{"compound": "hexagonal MgAuAs", "space_group": "P6_3/mmc, hexagonal", "system": "in the MgAuP lattice", "method": "LDA", "density of states within about 0.2 eV of the Fermi level [states/eV per atom]": 0.184}
{"compound": "Sr3SnS", "space_group": "Pm-3m", "method": "AM05", "longitudinal speed of sound in a polycrystal [km/s]": 4.078, "transverse speed of sound in a polycrystal [km/s]": 2.462, "elastic Debye temperature [K]": 247.2}
{"compound": "SrAg4Zn", "space_group": "P-6m2", "system": "+1% biaxial strain in the (0001) plane", "method": "HISS", "volume [Å³/atom]": 22.1}
{"compound": "CaMnCl4", "space_group": "P2/m", "method": "HSE06+BSE", "binding energy of the lowest direct exciton [eV]": 1.177, "energy of the lowest bright exciton [eV]": 5.058, "refractive index at 589 nm with excitons": 1.773}
{"compound": "monoclinic La3Ru2Ge3", "space_group": "C2/m, monoclinic", "system": "-2% isotropic strain within the (010) plane", "method": "HSE06", "volume [Å³/atom]": 22.9}
{"compound": "SrCu3Ge4O12", "space_group": "Im-3", "system": "+2% biaxial strain in the (001) plane, other dimensions held", "method": "PBEsol+DMFT", "largest lasting moment of a d shell in the paramagnet [μB]": 0.900, "largest instantaneous moment of a d shell [μB]": 0.958}
{"compound": "cubic MgRuIrSn", "space_group": "F-43m, cubic", "method": "PBEsol", "lowest optical phonon at the zone centre (negative if imaginary) [cm⁻¹]": 149.9}
{"compound": "orthorhombic HfPtO4", "space_group": "Cmmm, orthorhombic", "system": "initial space group P2/m", "method": "HSE06+D3", "density [g/cm³]": 10.51, "mean distance to the nearest neighbour [Å]": 2.004, "lattice constant a [Å]": 6.563, "lattice constant b [Å]": 6.639, "lattice constant c [Å]": 3.174, "shortest distance from Pt to another atom [Å]": 1.986}
{"compound": "tetragonal NiIr7", "space_group": "I4/mmm, tetragonal", "method": "GFN1-xTB (tight binding)", "elastic constant C44 [GPa]": 75.40, "Poisson's ratio (Hill average)": 0.323, "longitudinal speed of sound in a polycrystal [km/s]": 3.825, "transverse speed of sound in a polycrystal [km/s]": 1.954, "elastic Debye temperature [K]": 264.9}
{"compound": "HfZrSnO6", "space_group": "I4mm", "method": "r²SCAN+rVV10", "calculated smallest direct gap [eV]": 2.460}
{"compound": "GaCl2", "space_group": "Cm", "method": "optB88-vdW", "volume [Å³/atom]": 29.0, "experimental value": "GaCl2 (Pnna): volume = 27.92 Å³/atom (diffraction)"}
{"compound": "monoclinic Cs3PSeS2", "space_group": "Cm, monoclinic", "system": "ordered Cm structure with 33% unlike-atom pairs", "method": "HSE06", "energy relative to the Cm order with 67% unlike pairs [meV/atom]": 1.148}
{"compound": "trigonal TiSnS2Se2", "space_group": "P-3m1, trigonal", "method": "vdW-DF-cx", "volume [Å³/atom]": 22.2}
{"compound": "trigonal W2CrSe4Te2", "space_group": "P3m1, trigonal", "system": "2 GPa", "method": "r²SCAN", "calculated smallest direct gap [eV]": 0.746}
{"compound": "tetragonal ZnAc2O4", "space_group": "I4/mmm, tetragonal", "system": "+1% isotropic strain within the (001) plane", "method": "MACE-MPA-0+D3(BJ) (machine-learned potential)", "volume [Å³/atom]": 14.6}
{"compound": "orthorhombic MnAl6", "system": "-1.6% uniaxial strain parallel to [010]", "method": "r²SCAN", "volume [Å³/atom]": 14.8}
{"compound": "PuSe2", "space_group": "P4/nmm", "method": "r²SCAN", "volume [Å³/atom]": 23.8}
{"compound": "hexagonal hafnium nitride (HfN)", "space_group": "P-62m, hexagonal", "system": "-1.5% isotropic strain within the (0001) plane", "method": "SevenNet-l3i5 (machine-learned potential)", "volume [Å³/atom]": 12.6, "experimental value": "unstrained HfN (Fm-3m): volume = 11.53 Å³/atom (diffraction)"}
{"compound": "monoclinic SnGeSTe", "space_group": "Pm, monoclinic", "method": "r²SCAN0", "calculated smallest direct gap [eV]": 1.733}
{"compound": "K2FeFCl4", "space_group": "P4/mmm", "method": "LDA", "remark": "not the ground state", "magnetic moment [μB/atom]": 0.62}
{"compound": "rhombohedral Mg2Co3Ga", "space_group": "R-3m, rhombohedral", "method": "PBEsol", "formation energy [eV/atom]": -0.13}
{"compound": "orthorhombic BaCuSn2", "space_group": "Cmcm, orthorhombic", "method": "HSE06", "volume [Å³/atom]": 27.6}
{"compound": "orthorhombic RhNiCuAl", "space_group": "Pmmm, orthorhombic", "method": "optPBE-vdW", "volume [Å³/atom]": 12.7}
{"compound": "LiLuPdGe", "space_group": "F-43m", "method": "optB86b-vdW", "electron effective mass [m_e]": 0.31}
{"compound": "tetragonal La2Rh4CoAs3", "space_group": "P-4m2, tetragonal", "method": "PBEsol", "density of states within about 0.2 eV of the Fermi level [states/eV per atom]": 0.686}
{"compound": "Ni3CuAl4", "space_group": "P2/m", "method": "r²SCAN", "calculated band gap [eV]": 0.00}
{"compound": "rhombohedral Ag6AsPS6", "space_group": "R3, rhombohedral", "system": "0.5 GPa", "method": "r²SCAN+D3(BJ)", "volume [Å³/atom]": 20.3}
{"compound": "tetragonal Sc2WMo", "space_group": "P4mm, tetragonal", "method": "WC", "density of states within about 0.2 eV of the Fermi level [states/eV per atom]": 0.789, "mean Fermi velocity [10⁵ m/s]": 3.267}
{"compound": "monoclinic SnBiSbTe4", "space_group": "P2_1/m, monoclinic", "system": "in the GeBiSbTe4 lattice", "method": "HSE06", "calculated smallest direct gap [eV]": 0.536}
{"compound": "monoclinic GaAlBP3", "space_group": "Cm, monoclinic", "method": "MS0", "hole mass (harmonic mean over directions) [m_e]": 0.319}
{"compound": "rhombohedral Nb2ZnAl3", "space_group": "R-3m, rhombohedral", "method": "PBEsol", "volume [Å³/atom]": 15.2}
{"compound": "rhombohedral HfTiZrS3Se3", "space_group": "R3, rhombohedral", "method": "SevenNet-l3i5+D3(BJ) (machine-learned potential)", "formation energy [eV/atom]": -1.41}